First-principles data

When K5SbS4Cl2 in No. 38 is calculated with at 0 K, r2SCAN+rVV10, the largest linear electro-optic coefficient at constant strain is 4.26 pm/V, the largest n³r at constant strain is 21.3 pm/V and the clamped n³r/ε in the optimal direction (ε parallel to the applied field) is 3.54 pm/V.

When OsLaH8 in No. 119 is calculated with GGA-PBEsol, the average volume per atom is 7 Å3/atom.

When AgTlS in No. 62 is calculated with HSE06+D3, the net magnetization is 0.0 μ_B/atom.

We ran phonons alone in PBEsol, at 300 K on Al2YGe2 in No. 164 and found that its electron mean free path at 300 K is 11.0 nm.

When K2AuNbO4 in Amm2 is calculated with r²SCAN, the E_f is -2.1 eV/atom.

We ran r²SCAN on IrCuBe2 in P4/mmm and found that its E_hull (compound itself excluded from the hull) is 6 meV per atom and its electronic density of states at the Fermi level N(E_F) is 0.24 per eV per atom.

We ran r2SCAN+rVV10 on Zn2Ba2Sb3 in No. 139 and found that its solar-weighted absorptance of a planar surface is 61 %, its plasmonic FOM (−Re ε/Im ε) at 1550 nm is 0.73, its reflectance at 1550 nm is 63 %, its visible light transmittance of a film 10 nm thick is 35 %, its ΔR between polarizations at 1550 nm is 45 points and its principal plasma energy ratio ħω_p,mid/ħω_p,max is 1.

When Sb2O3 (diantimony trioxide) in No. 56 is calculated with r2SCAN+rVV10, the calculated smallest direct gap is 2.29 eV. As measured, it has a band gap of 3.32 eV (powder, UV-Vis diffuse reflectance).

When AsI6P in No. 146 is calculated with r2SCAN+rVV10, the average volume per atom is 40 Å3/atom.

We ran r2SCAN+rVV10 on TiYSi in No. 129 and found that its E_f is -0.8 eV/atom.

We ran r²SCAN on Mg4PdPt3 in P4/mmm and found that its net magnetization is 0.0 μ_B/atom.

When IrGeP in No. 31 is calculated with r2SCAN+rVV10, the E_f is -0.5 eV/atom.

When ZnMo2Ti4Ge in No. 123 is calculated with r²SCAN, the average volume per atom is 16 Å3/atom.

When orthorhombic BaCl2 in Pnma is calculated with HSE, the calculated E_gap is 6.3 eV.

We ran GGA-PBEsol on NiFeP2 in No. 11 (wavelength: 633, thickness: 10) and found that its b* is 4, its CIE 1976 a,b chroma is 4, its solar-weighted absorptance of a planar surface is 51 %, its visible light transmittance of a film 10 nm thick is 27 %, its hyperbolic window width ΔE is 0.00 eV and its ΔR between polarizations at 633 nm is 4 points.

We ran GGA-PBEsol on TlTh2 in No. 140 and found that its ω_ln is 7.3 meV, its intrinsic London penetration depth is 66 nm, its superconducting coherence length in the clean limit is 822 nm and its product λ⟨ω²⟩ of EPC constant and mean square phonon frequency is 34 meV².

We ran HSE on CrVO4-type aluminum orthophosphate and found that its calculated E_gap is 7.3 eV. In the lab, AlPO4 (phase not stated) shows an optical gap of 8.1 eV.

We ran HSE06+D3 on SrCsAs in No. 62 and found that its E_f is -1.0 eV/atom.

When TlNa2 in No. 139 is calculated with r²SCAN, the D_calc is 4.82 g/cm³, the E_hull (compound itself excluded from the hull) is 37 meV per atom, the E_coh per atom is 1.52 eV/atom and the electronic density of states at the Fermi level N(E_F) is 0.49 per eV per atom.

We ran GGA-PBEsol on LuSc5Rh4 in P4/mmm and found that its net magnetization is 0.0 μ_B/atom.

When chalcopyrite CuTlS2 is calculated with r2SCAN+rVV10 (remark: only rough, in a semimetal), the principal plasma energy ratio ħω_p,mid/ħω_p,max is 1.

We ran GGA-PBEsol on InY3N in No. 221 and found that its bulk resistivity at room temperature is 23 micro-ohm cm.

We ran r2SCAN+rVV10 on IrRbS2 in No. 166 and found that its net magnetization is 0.0 μ_B/atom.

When H3AsO3 (arsenious acid) in No. 148 is calculated with G0W0 from r2SCAN, the offset of the lowest direct bandgap above the fundamental bandgap in one-shot GW before excitonic corrections is 0.11 eV.